Computed values

tetragonal rutile VO2, (100) surface plane, film 4.5 angstroms in thickness / LDA / vacuum work function 5.8 eV [expt.: VO2 (P21/c): work function 4.81 eV]
CdZn3O4 in P-43m / WC / electron band mass 0.08 m_0
CsCl-type FeCo, (110) surface plane, film 15.8 angstroms in thickness / LDA / density of states within about 0.2 eV of the Fermi energy 0.755 states/eV per atom / spin polarization around the Fermi energy -53.92 % / maximum site-projected spin moment 2.811 μB
Ga4TeSe3 in Cm, 2D sheet, N = 2 layers / r2SCAN+D3(BJ) / average nearest-neighbour interatomic distance 2.467 Å / separation of the outermost nuclei along the surface normal 13.10 Å / mean interlayer d-spacing 7.994 Å
CuAgCo in P2_1/m, (010) surface plane, film 4.0 angstroms in thickness / EAM (force field) / specific surface energy 1.5 J/m2
rock salt BaTe in Fm-3m / PET-OMAD-S+D3(BJ) (machine-learned potential) / V/N 40 A^3/atom [expt.: volume 42.62 Å³/atom (diffraction)]
Al5InGa2P6As2 in P1, neutral Cu interstitial, 32-atom cell, from the pure elements / LDA (remark: doubtful: it includes the strain energy of another functional's geometry) / E_f 1.8 eV
Pt2Ni in P-3m1, (0001) surface, 19.4 Å film / PBE / vacuum work function 5.3 eV
ZrHf7CN7 in P1, Cl replacing N (site 1 of 7), on 1 of 14 sublattice sites / PBEsol (remark: doubtful) / substitution energy 3.9 eV
Sn6Ge3PbSi2 in C2 / PET-OMat-S (machine-learned potential) / arithmetic mean of the Voigt and Reuss shear moduli 26.22 GPa / Young's modulus (Voigt–Reuss–Hill average) 65.24 GPa / highest zone-center phonon frequency of the computed cell 312.1 cm⁻¹ / E_mix (ref. Sn2GeSi and Sn2GePb, both P-4m2) 7.117 meV atom⁻¹
Ga4SnSe7 in Pc / PBEsol / theoretical largest energy gap near the Fermi level 1.647 eV / theoretical HOMO-LUMO gap 1.647 eV [expt.: band gap 2.55 eV]
Cu4AgCo2 in C2/m, (100) surface plane, film 15.8 angstroms in thickness / EAM (force field) / specific surface energy 1.8 J/m2
SnCd2GeO6 in R3, Sb replacing Ge, on 1 of 4 sublattice sites / PBE (remark: doubtful: it includes the strain energy of another functional's geometry) / substitution energy 0.7 eV
TaSiC2 in P6_3mc / PET-MAD-S 1.6 (machine-learned potential) / elastic stiffness constant C44 83.58 GPa / Poisson's ratio from the Hill-averaged bulk and shear moduli 0.280
Be4AgLi3P4 in I4mm / PET-OMat-S (machine-learned potential) / formation energy per atom -0.5 eV/atom
SrZn2Sb2 in P-3m1, Se substituting for Sb, 1 in 12 / r2SCAN / substitution energy -0.5 eV